{"formula": "1T-niobium(IV) selenide", "sg": "P-3m1", "case": "-1.2% uniaxial strain along [11-20]", "xc": "DFT-LDA", "density of states within about 0.2 eV of the Fermi level [states/eV per atom]": 0.528, "mean Fermi velocity [10⁵ m/s]": 5.331, "energy relative to the unstrained cell [meV/atom]": 1.420, "uniaxial stress, positive in tension [GPa]": -1.834}
{"formula": "K2TaNbO6", "sg": "Cm", "case": "+2% uniaxial strain along [001]", "xc": "r2SCAN+D3(BJ)-ATM", "calculated band gap [eV]": 2.4, "measured": "unstrained KTa0.5Nb0.5O3 (alloy): band gap 3.6 eV"}
{"formula": "LaKSeTe", "sg": "R3m", "xc": "HSE06 hybrid DFT", "bulk modulus [GPa]": 29}
{"formula": "Mg2Ge5ZnO8", "sg": "P4mm", "case": "at 1 GPa", "xc": "B3LYP", "calculated band gap [eV]": 1.8}
{"formula": "C10H10FeN4O10", "sg": "P-1", "case": "at 3 GPa", "xc": "LDA+U", "largest spin moment on one atom [μB]": 3.663}
{"formula": "Li4NCl", "sg": "R-3m", "case": "+3% biaxial strain in the (10-10) plane", "xc": "r2SCAN meta-GGA", "calculated smallest direct gap [eV]": 2.256}
{"formula": "Y4SiO8", "sg": "C2/m", "xc": "mBJ", "mean electron effective mass [electron masses]": 1.52}
{"formula": "Ni5Mn2Sb", "sg": "I4/mmm", "xc": "PBEsol+SOC", "net magnetic moment [μB per atom]": 0.0}
{"formula": "KBaHgSb", "sg": "P4/nmm", "xc": "GGA-PBEsol", "volume [Å³ per atom]": 35}
{"formula": "Cd2HgSe3", "sg": "I4/mmm", "xc": "HSE06 hybrid DFT", "density of states within about 0.2 eV of the Fermi level [states/eV per atom]": 0.179}
{"formula": "Nb2GeO6", "sg": "C2/c", "case": "on the lattice of Nb2SnO6", "xc": "GGA-PBEsol", "hole mass (harmonic mean over directions) [m_e]": 1.409}
{"formula": "Cs6H4ClF", "sg": "C2/m", "xc": "DSH", "calculated band gap [eV]": 5.6}
{"formula": "RhCu3Ag2", "sg": "Amm2", "xc": "r2SCAN+rVV10", "remark": "doubtful: it includes the strain energy of another functional's geometry", "formation energy [eV per atom]": 0.1}
{"formula": "Rb2ZnSnTe4", "sg": "I-42m", "case": "-1.5% uniaxial strain along [001]", "xc": "PBEsol+U", "mean electron effective mass [electron masses]": 0.33}
{"formula": "Na2MgHgF6", "sg": "R3", "case": "R3 order with 50% unlike pairs", "xc": "vdW-DF", "calculated band gap [eV]": 3.1}
{"formula": "Ne", "sg": "Im-3m", "case": "+3% biaxial strain in the (001) plane", "xc": "GLLB-SC", "mean electron effective mass [electron masses]": 0.82, "measured": "unstrained Ne (solid, Fm-3m): electron mass 0.5 m_e (from Wannier series of CH3I impurity, impurity exciton spectra)"}
{"formula": "GaAl5P5As", "sg": "P3m1", "xc": "PET-OMAD-S (machine-learned potential)", "volume [Å³ per atom]": 21}
{"formula": "IrCo5Ni", "sg": "Cmmm", "case": "+3% biaxial strain in the (100) plane", "xc": "GGA-PBEsol", "volume [Å³ per atom]": 11}
{"formula": "rock-salt ScN", "sg": "Fm-3m", "case": "+1% biaxial strain in the (001) plane", "xc": "r2SCAN meta-GGA", "density [g/cm³]": 4.207, "mean distance to the nearest neighbour [Å]": 2.243, "shortest distance from N to its first shell of neighbours [Å]": 2.243, "longest distance from N to its first shell of neighbours [Å]": 2.278, "strain normal to the (001) plane [%]": -0.521, "measured": "unstrained ScN (B1, Fm-3m): density 4.21 g/cm³"}
{"formula": "alpha-germanium(II) sulfide", "case": "+1.8% shear strain between [100] and [010]", "xc": "PBEsol0", "calculated band gap [eV]": 2.4, "measured": "unstrained GeS (orthorhombic distorted rocksalt, Pnma): band gap 1.7 eV"}
{"formula": "CrMo2SiN2", "sg": "P4mm", "xc": "HSE06 hybrid DFT", "calculated band gap [eV]": 0.0}
{"formula": "elemental gallium", "sg": "R-3m", "xc": "r2SCAN meta-GGA", "volume [Å³ per atom]": 18, "measured": "Ga (Cmcm): volume 18.63 Å³/atom (220 K, diffraction)"}
{"formula": "NbPt4Se8Te2", "sg": "P3m1", "case": "+2.4% biaxial strain in the (0001) plane, other dimensions held", "xc": "HSE06+D3(BJ)", "density of states within about 0.4 eV of the Fermi level [states/eV per atom]": 0.242}
{"formula": "36H-carborundum", "case": "+0.5% biaxial strain in the (0001) plane", "xc": "Vashishta (force field)", "energy relative to the unstrained cell [meV/atom]": 0.723, "mean in-plane stress, positive in tension [GPa]": 2.223}
{"formula": "Ge4Se3Te", "case": "nanosheet", "xc": "DFT-LDA", "hole mass (harmonic mean over directions) [m_e]": 0.115}
{"formula": "CuNi5Zn2", "sg": "I4/mmm", "xc": "GGA-PBEsol", "volume [Å³ per atom]": 11}
{"formula": "VIr4Fe3", "sg": "I4/mmm", "xc": "DFT-LDA", "remark": "not the ground state", "calculated band gap [eV]": 0.0}
{"formula": "ZrSe", "sg": "P63/mmc", "xc": "HSE06 hybrid DFT", "calculated band gap [eV]": 0.0}
{"formula": "In5AgSeS7", "sg": "R3m", "xc": "HSE06 hybrid DFT", "volume [Å³ per atom]": 23}
{"formula": "monoclinic magnesium tungsten oxide", "case": "+1% biaxial strain in the (001) plane, other dimensions held", "xc": "HSE06 hybrid DFT", "calculated band gap [eV]": 4.9, "measured": "MgWO4 (P2/c): optical gap 4.17 eV (at an unstated temperature, by ultraviolet–visible spectroscopy, on a sample made by solid-state reaction)"}
{"formula": "rock-salt tantalum monocarbide", "xc": "r2SCAN meta-GGA", "lattice constant a [Å]": 4.462, "density [g/cm³]": 14.43, "mean distance to the nearest neighbour [Å]": 2.231, "shortest distance from Ta to its first shell of neighbours [Å]": 2.231, "longest distance from Ta to its first shell of neighbours [Å]": 2.231, "measured": "a = 4.454 Å (NaCl type, powder, 300 K, X-ray diffraction), density 14.5 g/cm³ (NaCl type, X-ray density)"}
{"formula": "AgHgPS2O2", "sg": "C2", "xc": "GGA-PBEsol", "lowest optical phonon at the zone centre (negative if imaginary) [cm⁻¹]": 30.82}